{"compound": "Li4Mg2Cd2BiSb3", "space_group": "Fmm2", "method": "DFT (PBEsol)", "longitudinal sound velocity v_l (polycrystalline) [km s⁻¹]": 3.801, "polycrystalline shear wave velocity [km s⁻¹]": 2.207, "Debye temperature from elastic constants [K]": 251.0}
{"compound": "RuBaAs2", "space_group": "R-3m", "method": "PBEsol+DMFT", "largest local d moment surviving at long times in the paramagnet [μB]": 0.132, "largest instantaneous d-electron local moment [μB]": 1.461, "quasiparticle mass renormalisation": 1.131}
{"compound": "ilmenite-type SnZnO3", "method": "r2SCAN-L", "calculated band gap [eV]": 1.71, "lab value": "band gap 3.7 eV (powder, optical absorption)"}
{"compound": "Al3ZnY3Si2", "space_group": "P-62m", "method": "DFT-LDA", "near-Fermi-level density of states (DOS, window half-width ≈ 0.2 eV) [states/eV per atom]": 0.410}
{"compound": "Ca2AuIn", "space_group": "P4/mmm", "method": "r2SCAN meta-GGA", "remark": "doubtful", "mean carrier speed at the Fermi energy [10⁵ m/s]": 5.434}
{"compound": "Rh2CoTi3", "space_group": "P4/mmm", "method": "r2SCAN meta-GGA", "remark": "doubtful", "lowest q = 0 optical phonon frequency ν_opt (minus sign if imaginary) [cm⁻¹]": 78.08}
{"compound": "ordered Cd0.8Hg0.2S0.6Te0.4", "space_group": "R3m", "system": "shear strain of +6.75% between the [11-20] and [1-100] directions", "method": "r2SCAN meta-GGA", "lowest q = 0 optical phonon frequency ν_opt (minus sign if imaginary) [cm⁻¹]": 19.56}
{"compound": "NaCs2AsCl6", "space_group": "Fm-3m", "method": "r2SCAN meta-GGA", "heat of formation [eV/atom]": -1.71}
{"compound": "Al2In5As4P3", "space_group": "R3m", "system": "shear strain of +2.25% between the [1-100] and [0001] directions", "method": "r2SCAN meta-GGA", "strain energy [meV per atom]": 1.234, "stress in shear [GPa]": 0.689}
{"compound": "chalcopyrite MgSiAs2", "space_group": "I-42d", "method": "DFT-LDA", "remark": "without LO-TO splitting", "ω_max(Γ) [cm⁻¹]": 393}
{"compound": "SnCdAu2S3Se", "space_group": "Cm", "method": "WC", "remark": "doubtful: it includes the strain energy of another functional's geometry", "heat of formation [eV/atom]": -0.16}
{"compound": "NaK3Rb2O2Te", "space_group": "Pmm2", "method": "DFT-LDA", "remark": "doubtful", "direction-averaged hole mass m_h (harmonic mean) [m_0]": 1.998}
{"compound": "ordered CdS0.25Se0.75", "space_group": "Pmn21", "system": "at 3 GPa", "method": "Stillinger-Weber (force field)", "remark": "without LO-TO splitting", "ω_max(Γ) [cm⁻¹]": 363}
{"compound": "Ag2CaSiSe4", "space_group": "I222", "method": "DFT (PBEsol)", "Voigt–Reuss–Hill shear modulus [GPa]": 10.76, "Hill-averaged Young's modulus [GPa]": 29.83, "Poisson's ratio (Hill)": 0.387, "longitudinal sound velocity v_l (polycrystalline) [km s⁻¹]": 3.302, "polycrystalline shear wave velocity [km s⁻¹]": 1.420, "Debye temperature from elastic constants [K]": 167.2}
{"compound": "Cs2PuBr3Cl3", "space_group": "P1", "method": "TM", "magnetic moment per atom [μ_B/atom]": 0.44}
{"compound": "InAg2Ca", "space_group": "Fm-3m", "system": "at 6 GPa", "method": "r2SCAN meta-GGA", "lattice parameter a [Å]": 6.819, "density ρ [g/cc]": 7.763, "mean nearest-neighbour (NN) spacing [Å]": 2.953, "minimum first-shell distance around Ag [Å]": 2.953, "maximum first-shell Ag–neighbour separation r_max [Å]": 2.953, "ΔV/V [%]": -7.662}
{"compound": "Hg3SSe2", "space_group": "P3m1", "system": "uniaxial strain ε = -1.6% along [11-20]", "method": "DFT (PBEsol)", "atomic volume [Å^3/atom]": 27.5}
{"compound": "ordered HgS0.5Se0.5", "space_group": "P-4m2", "method": "DFT (PBEsol)", "atomic volume [Å^3/atom]": 27.1}
{"compound": "AgRbCs2F4", "space_group": "Immm", "method": "r2SCAN meta-GGA", "remark": "doubtful: the cell and its end members may not have kept one structure", "excess enthalpy over a mechanical mixture of Immm Cs3AgF4 and Immm Rb3AgF4 [meV per atom]": 18.35}
{"compound": "Rb2AsCl5", "space_group": "I4mm", "method": "DFT (PBEsol)", "bulk elastic modulus [GPa]": 12}
{"compound": "Ru3FeCo4", "space_group": "Im-3m", "method": "DFT-LDA", "magnetic moment per atom [μ_B/atom]": 1.09}
{"compound": "ordered Sn0.25Ge0.5Si0.25Te2", "space_group": "P-4", "method": "DFT (PBEsol)", "second-order elastic constant C13 [GPa]": 16.86, "second-order elastic constant C33 [GPa]": 28.49, "second-order elastic constant C44 [GPa]": 5.16, "Poisson's ratio (Hill)": 0.325, "longitudinal sound velocity v_l (polycrystalline) [km s⁻¹]": 2.016, "polycrystalline shear wave velocity [km s⁻¹]": 1.027}
{"compound": "Al3PAs2", "space_group": "P63mc", "system": "uniaxial strain ε = -2% along [1-100]", "method": "PET-OMAD-S+D3(BJ) (machine-learned potential)", "strain energy [meV per atom]": 2.676, "uniaxial stress σ (positive in tension) [GPa]": -2.006}
{"compound": "Pt4I5Br3", "space_group": "P1", "method": "r2SCAN meta-GGA", "conduction-band effective mass [m_0]": 0.84}
{"compound": "MgNbSb", "space_group": "P4/nmm", "method": "MS-B86bl", "near-Fermi-level density of states (DOS, window half-width ≈ 0.2 eV) [states/eV per atom]": 0.711}
{"compound": "ordered W0.5Mo0.5Ge0.25Si1.75", "space_group": "P4mm", "method": "PET-MAD-S 1.6 (machine-learned potential)", "atomic volume [Å^3/atom]": 13.5}
{"compound": "CuCa", "space_group": "Cmcm", "method": "BEEF-vdW", "near-Fermi-level density of states (DOS, window half-width ≈ 0.2 eV) [states/eV per atom]": 0.579, "mean carrier speed at the Fermi energy [10⁵ m/s]": 5.232}
{"compound": "AuNa4Br3", "space_group": "Cmmm", "method": "GAM", "direction-averaged hole mass m_h (harmonic mean) [m_0]": 0.854, "Voigt–Reuss–Hill shear modulus [GPa]": 9.50, "Hill-averaged Young's modulus [GPa]": 24.09, "Poisson's ratio (Hill)": 0.268, "longitudinal sound velocity v_l (polycrystalline) [km s⁻¹]": 2.816}
{"compound": "Pb3CdSe2Te2", "space_group": "R-3m", "method": "HSE03", "conduction-band effective mass [m_0]": 0.16}
{"compound": "Zn2CdO3", "space_group": "P63mc", "method": "r2SCAN meta-GGA", "remark": "without LO-TO splitting", "ω_max(Γ) [cm⁻¹]": 582}
{"compound": "AgPd5", "space_group": "P4/mmm", "method": "MACE-MPA-0 (machine-learned potential)", "heat of formation [eV/atom]": -0.02}
{"compound": "Ga5B3Sb8", "space_group": "R3m", "method": "PET-MAD-S 1.6 (machine-learned potential)", "remark": "metallic, and in good metals electrons carry most of the heat; the lattice part leaves out scattering by electrons, so may be too high", "lowest q = 0 optical phonon frequency ν_opt (minus sign if imaginary) [cm⁻¹]": 27.61, "orientation-averaged phonon thermal conductivity at 300 K [W/m-K]": 22.46, "lattice thermal conductivity perpendicular to the c axis at 300 K [W/m-K]": 24.98, "c-axis phonon thermal conductivity κ_ph at T = 300 K [W/m-K]": 17.41, "isotopically pure lattice thermal conductivity κ_pure at 300 K, averaged over x, y and z [W/m-K]": 23.20}